DFT results

1. Ti4C3N (space group Pm-3m): r2SCAN volume per atom 10 Å³ per atom
2. Ag3Bi2ScSe6 (space group P-3m1): r2SCAN volume per atom 24 Å³ per atom
3. RbLi2CuO2 (space group I4mm): PBEsol volume per atom 14 Å³ per atom
4. NbW2MoS8 (space group P3m1), at 4 GPa: GFN1-xTB (tight binding) volume per atom 16 Å³ per atom
5. ideal β-cristobalite GeO2: MACE-MPA-0 (machine-learned potential) volume per atom 21 Å³ per atom [expt.: GeO2 (P42/mnm): volume = 9.20 Å³/atom (diffraction)]
6. Cd2MgSeTe2 (space group P3m1), -1% biaxial strain in the (0001) plane: PBE volume per atom 33 Å³ per atom
7. InAlN2 (space group P3m1), -2% biaxial strain in the (0001) plane: PET-OMAD-S (machine-learned potential) volume per atom 13 Å³ per atom
8. B1 HNa: PBEsol volume per atom 14 Å³ per atom [expt.: volume = 14.53 Å³/atom (diffraction)]
9. Ag2AuCd (space group Fm-3m): vdW-DF-cx volume per atom 18 Å³ per atom
10. ZrSi2O6 (space group C222), +2.4% biaxial strain in the (001) plane: rigid-ion Morse (force field) volume per atom 18 Å³ per atom
11. Mg2O6SiTi (space group R3): PBEsol volume per atom 9 Å³ per atom
12. AuBiLi2 (space group F-43m): PBEsol volume per atom 19 Å³ per atom [expt.: volume = 18.38 Å³/atom (diffraction)]
13. Pd2Au3Ag2Si3 (space group P2/m): PET-OMat-S (machine-learned potential) volume per atom 17 Å³ per atom
14. Pd2Au (space group P63/mmc), at 6 GPa: SevenNet-l3i5 (machine-learned potential) volume per atom 16 Å³ per atom
15. 3C-CGe: r2SCAN volume per atom 12 Å³ per atom
16. MnFeCo3Ni3 (space group P4mm), +1% uniaxial strain along [110]: PBEsol volume per atom 11 Å³ per atom